First-principles data

compound & symmetry & system & experiment & theory & remark & electron band mass [m_e] \\
\hline
sinoite (Si$_{2}$N$_{2}$O) & - & - & - & DFT (PBE) & - & 0.45 \\
SiC & P$\bar{6}$m2, #187 & - & SiC (α, wurtzite, P63mc): electron mass = 0.6 m_e & rev-vdW-DF2 & - & 0.38 \\
La2AlGaO6 & P4/mmm & 2 + 2 superlattice & - & PBEsol+D3 & - & 0.54 \\
Ca$_{2}$TeSe & P4/mmm, #123 & 1/1 superlattice & - & PBE+rVV10L & doubtful & 0.35 \\
SrTiO$_{3}$ & P4mm, #99 & - & SrTiO3 (Pm-3m): electron mass = 1.8 mₑ (roughly, a density-of-states mass, at light doping, below 9 K, from the electronic specific heat, on Nb-doped single crystals) & DFT (PBE) & - & 0.61 \\
Mg$_{2}$ZnCdTe$_{4}$ & P$\bar{4}$m2, #115 & 2/2 superlattice & - & mBJ & - & 0.21 \\
GeSi$_{2}$C$_{3}$ & P6$_{3}$mc, #186 & - & - & DFT (PBE) & - & 0.44 \\
Mo$_{4}$SeTe$_{7}$ & Pm, #6 & - & - & GLLB-SC & doubtful & 0.54 \\
AlGaPAs & Pmm2, #25 & 3/3 superlattice & - & GLLB-SC & - & 0.32 \\
InBr & Cmcm & - & - & r2SCAN meta-GGA & - & 0.24 \\
MoWS$_{3}$Se & P3m1, #156 & 1/1 superlattice & - & GLLB-SC & - & 0.65 \\
SiGeS$_{4}$ & Pbcm, #57 & 2/2 superlattice & - & r2SCAN+D3(BJ) & - & 0.88 \\